First-principles data

matlockite-type SrFBr (P4/nmm, #129) by PBE -> cell volume per atom 22.7 A^3/atom
NaAlSi (P4/nmm, #129), under 6 GPa by LDA -> density of states N(E) averaged over approximately E_F ± 0.2 eV 0.164 states/eV per atom
IrAgCu2 (I-4m2, #119) by r2SCAN -> ρλ product along [001] 27.46 10⁻¹⁶ Ω m²
berndtite (tin disulfide) (P-3m1, #164) by r²SCAN+rVV10 -> cell volume per atom 23.0 A^3/atom
InGaN2 (R-3m, #166) by r2SCAN -> calculated lowest direct band-gap energy E_dir 1.183 eV [experiment: In0.5Ga0.5N (alloy, wurtzite, P63mc): band gap 1.75 eV (film, 295 K, optical absorption)]
Li (lithium metal) (Fm-3m, #225) by PBEsol -> cell volume per atom 20.2 A^3/atom [experiment: volume 21.35 Å³/atom (diffraction)]
face-centered cubic platinum by PBEsol -> cell volume per atom 15.0 A^3/atom [experiment: volume 15.09 Å³/atom (diffraction)]
antifluorite beryllium carbide, uniaxial strain ∥ [111]: +1.6% by PBEsol on HSE06 bands+SOC -> spherically averaged electron mobility μ_n (300 K) 2063 cm²/(V s), μ_n (∥ stress, 300 K) 2042 cm²/(V s), mean transverse electron mobility (⊥ to the loading axis, 300 K) 2074 cm²/(V s), directionally averaged hole mobility at 300 K 902.6 cm²/(V s), longitudinal hole mobility μ_h (along the stress, T = 300 K) 511.5 cm²/(V s), mean transverse hole mobility μ_h (⊥ loading axis, T = 300 K) 1098 cm²/(V s)
hexagonal InGaO3 (P6_3/mmc, #194) by PET-MAD-S 1.6+D3(BJ) (machine-learned potential) -> direction-averaged lattice contribution to the thermal conductivity at 300 K 23.73 W/mK, lattice thermal conductivity κ_⊥ (normal to c) at 300 K 25.05 W/mK, lattice thermal conductivity in the c direction at 300 K 21.11 W/mK, average κ_L at 300 K (isotopically pure) 23.85 W/mK
antifluorite sodium sulphide, (001) in-plane biaxial strain of +2% by HSE06@PBE -> calculated bandgap 3.36 eV
Si2GeSn (P-4m2, #115), (001) in-plane biaxial strain of -1% by WC -> cell volume per atom 24.3 A^3/atom
sphalerite zinc telluride by PBE+D3 -> hole eff. mass (directional harmonic avg.) 0.188 m0 [experiment: hole mass 0.6 m_e (300 K)]